Simulation summary

1. tetragonal MnNiCd6 in I4/mmm, P = 12 GPa: PBEsol a-axis length 5.707 angstrom, cell length c 7.875 angstrom, density 10.21 g/cm³, ⟨dNN⟩ 2.819 angstrom, mean bond length between the Cd site and its 12 nearest neighbours 2.830 angstrom
2. Y4HfZr3O14 in R-3m, -1.5% biaxial strain in the (0001) plane: r2SCAN a-axis length 7.297 angstrom, cell length c 18.38 angstrom, density 6.063 g/cm³, ⟨dNN⟩ 2.111 angstrom, distance from oxygen to the closest atom in its first coordination shell 2.051 angstrom, longest center-to-vertex distance in the O coordination polyhedron 2.290 angstrom
3. rhombohedral CO2 in R-3m, P = 1 GPa: HSE06+D3 a-axis length 5.211 angstrom, density 1.760 g/cm³, ⟨dNN⟩ 1.162 angstrom, distance from oxygen to the closest atom in its first coordination shell 1.162 angstrom, longest center-to-vertex distance in the O coordination polyhedron 1.162 angstrom [observed: CO2 (dry ice, Pa-3) at ambient pressure: density 1560 kg/m³]
4. orthorhombic Pb3SnSeTe2S in Pmm2: HSE06 a-axis length 4.395 angstrom, lattice parameter b 6.317 angstrom, cell length c 8.885 angstrom, density 7.449 g/cm³, ⟨dNN⟩ 3.032 angstrom, distance from selenium to the closest atom in its first coordination shell 2.931 angstrom
5. monoclinic La6As2SbBi3 in C2/m, (010) plane strained biaxially by +2%: r2SCAN a-axis length 20.40 angstrom, lattice parameter b 4.513 angstrom, cell length c 9.379 angstrom, density 6.850 g/cm³, ⟨dNN⟩ 3.216 angstrom, distance from bismuth to the closest atom in its first coordination shell 3.269 angstrom
6. trigonal KAg3CdC6N6 in P312: r2SCAN a-axis length 6.763 angstrom, cell length c 8.485 angstrom, density 3.119 g/cm³, ⟨dNN⟩ 1.487 angstrom, distance from nitrogen to the closest atom in its first coordination shell 1.165 angstrom, longest center-to-vertex distance in the N coordination polyhedron 1.165 angstrom
7. tetragonal ZrHg2Sb in I-4m2, (001) plane strained biaxially by -1.6%: r2SCAN a-axis length 4.238 angstrom, cell length c 9.826 angstrom, density 11.56 g/cm³, ⟨dNN⟩ 2.997 angstrom, distance from antimony to the closest atom in its first coordination shell 2.997 angstrom, longest center-to-vertex distance in the Sb coordination polyhedron 3.244 angstrom
8. Pb2CGe in R3m: r2SCAN a-axis length 4.092 angstrom, cell length c 20.85 angstrom, density 8.221 g/cm³, ⟨dNN⟩ 2.426 angstrom, distance from germanium to the closest atom in its first coordination shell 2.661 angstrom, longest center-to-vertex distance in the Ge coordination polyhedron 2.772 angstrom
9. monoclinic FePd4Ni4 in C2/m, (100) plane strained biaxially by -1%: PBEsol a-axis length 8.177 angstrom, lattice parameter b 3.694 angstrom, cell length c 7.690 angstrom, density 10.69 g/cm³, ⟨dNN⟩ 2.522 angstrom, distance from iron to the closest atom in its first coordination shell 2.551 angstrom
10. trigonal VTe2 in P-3m1: r2SCAN+rVV10 a-axis length 3.706 angstrom, cell length c 6.526 angstrom, density 6.550 g/cm³, ⟨dNN⟩ 2.713 angstrom, smallest separation between any vanadium atom and another atom 2.713 angstrom [observed: a = 3.689, c = 6.405 Å (CdI2 type)]
11. KMgPO4 in P21/c: PBEsol a-axis length 8.531 angstrom, lattice parameter b 5.074 angstrom, cell length c 19.13 angstrom, density 2.541 g/cm³, ⟨dNN⟩ 1.760 angstrom, interaxial angle β in the conventional cell 91.34 deg [observed: a = 8.549, b = 5.078, c = 18.996 Å (295 K, on the paper's own axes)]
12. cubic TiCo5 in F-43m: PBEsol a-axis length 6.480 angstrom, density 8.363 g/cm³, ⟨dNN⟩ 2.416 angstrom, distance from cobalt to the closest atom in its first coordination shell 2.281 angstrom, longest center-to-vertex distance in the Co coordination polyhedron 2.806 angstrom
13. Zn2SiO4-V, (100) plane strained biaxially by -2.4%: r2SCAN a-axis length 5.869 angstrom, lattice parameter b 11.24 angstrom, cell length c 8.193 angstrom, density 5.478 g/cm³, ⟨dNN⟩ 1.780 angstrom, distance from silicon to the closest atom in its first coordination shell 1.629 angstrom [observed: Zn2SiO4 (Imma): a = 5.74, b = 11.507, c = 8.396 Å (diffraction, on the paper's own axes); unstrained Zn2SiO4 (beta (modified spinel), Imma): density 5.34 g/cm³]
14. Zr3Se2Te4 in P-3m1: rVV10 a-axis length 3.934 angstrom, cell length c 19.78 angstrom, density 5.901 g/cm³, ⟨dNN⟩ 2.867 angstrom
15. cubic Ag12In3Au in Im-3m: r2SCAN a-axis length 8.336 angstrom, density 10.53 g/cm³, ⟨dNN⟩ 2.934 angstrom
16. In6Te2S in C2/m: r2SCAN a-axis length 13.36 angstrom, lattice parameter b 4.297 angstrom, cell length c 9.268 angstrom, density 6.106 g/cm³, ⟨dNN⟩ 2.978 angstrom, interaxial angle β in the conventional cell 93.41 deg
17. monoclinic Li2SnTe3 in Cm, Imm2-ordered: HSE06 a-axis length 7.852 angstrom, lattice parameter b 13.53 angstrom, cell length c 4.449 angstrom, density 4.396 g/cm³, ⟨dNN⟩ 2.732 angstrom
18. monoclinic RhCuF6 in C2/m, ordered, space group C2/m, 100% unlike pairs: r2SCAN+rVV10 a-axis length 5.002 angstrom, lattice parameter b 8.132 angstrom, cell length c 5.001 angstrom, density 4.791 g/cm³, ⟨dNN⟩ 1.915 angstrom
19. orthorhombic Au3InSn3Bi in Pmmm: PBEsol a-axis length 4.088 angstrom, lattice parameter b 5.858 angstrom, cell length c 8.138 angstrom, density 10.83 g/cm³, ⟨dNN⟩ 2.828 angstrom
20. hexagonal KBaMo6Te6 in P-6: r2SCAN a-axis length 9.709 angstrom, cell length c 4.595 angstrom, density 6.718 g/cm³, ⟨dNN⟩ 2.864 angstrom
21. CrB-type VB in Cmcm, -1.5% strain applied along the [100] axis: r2SCAN a-axis length 2.988 angstrom, lattice parameter b 8.031 angstrom, cell length c 2.969 angstrom, density 5.756 g/cm³, ⟨dNN⟩ 2.004 angstrom, distance from boron to the closest atom in its first coordination shell 1.792 angstrom [observed: VB (Cmcm): a = 3.06, b = 8.048, c = 2.972 Å (on the paper's own axes); unstrained VB (Cmcm): density 5.6 g/cm³]
22. trigonal Nb3Co8Pt in P3m1, P = 3 GPa: r2SCAN a-axis length 4.731 angstrom, cell length c 7.767 angstrom, density 10.42 g/cm³, ⟨dNN⟩ 2.474 angstrom, distance from platinum to the closest atom in its first coordination shell 2.750 angstrom, longest center-to-vertex distance in the Pt coordination polyhedron 2.874 angstrom
23. tetragonal ordered Hf0.5Ti0.5O2 in P-421m, (001) plane strained biaxially by +1%: PBEsol a-axis length 4.751 angstrom, cell length c 6.113 angstrom, density 6.990 g/cm³, ⟨dNN⟩ 1.970 angstrom, distance from titanium to the closest atom in its first coordination shell 1.936 angstrom, longest center-to-vertex distance in the Ti coordination polyhedron 2.030 angstrom [observed: unstrained Hf0.5Ti0.5O2 (Pbcn): density 7.21 g/cm³]
24. Sc3TeS2 in P-3m1, -2.25% biaxial strain in the (0001) plane: r2SCAN+D3(BJ) a-axis length 3.674 angstrom, cell length c 22.25 angstrom, density 4.171 g/cm³, ⟨dNN⟩ 2.656 angstrom, distance from tellurium to the closest atom in its first coordination shell 2.860 angstrom, longest center-to-vertex distance in the Te coordination polyhedron 2.946 angstrom